First-principles data

Experimentally, NbNi3 (Pmmn) has a volume of 12.44 Å³/atom (diffraction). When NbNi3 (Pmmn, no. 59) is calculated with r2SCAN, the cell volume per atom is 12.0 A^3/atom.
Measurements on SiO2 (amorphous) find an electron affinity of 0.9 eV (298 K). We ran LDA on the (001) surface of alpha-cristobalite SiO2 (P41212) (7.0 Å film) and found that its electron affinity χ is 4.81 eV.
We ran LAK on LaRu2P2 (I4/mmm, no. 139) and found that its N(E) within ~0.4 eV of EF is 0.457 states/eV per atom.
Experiment gives the (10-10) surface of ZnO (P63mc) an ionisation energy of 7.82 eV ((10-10) face). When a (10-10)-oriented surface of ZnO (14.2 Å film) is calculated with PBE+D4, the ionization energy is 5.81 eV.
When the (010) surface of NbMo (Cmmm) (13.6 Å film) is calculated with PBE, the vacuum work function is 4.16 eV.
When a substitutional bismuth impurity at the tin site in a sheet of SnPtSe4 (25% Bi) is calculated with PBEsol, the vacuum work function is 5.26 eV.
When a (0 0 1)-oriented surface of Ge (8.5 Å film, hydrogen-capped) is calculated with PBEsol, the ionization energy is 4.80 eV.
When La3TiAl2O9 (P-3m1, no. 164) is calculated with PBE, the magnetic moment is 0.06 Bohr magnetons per atom.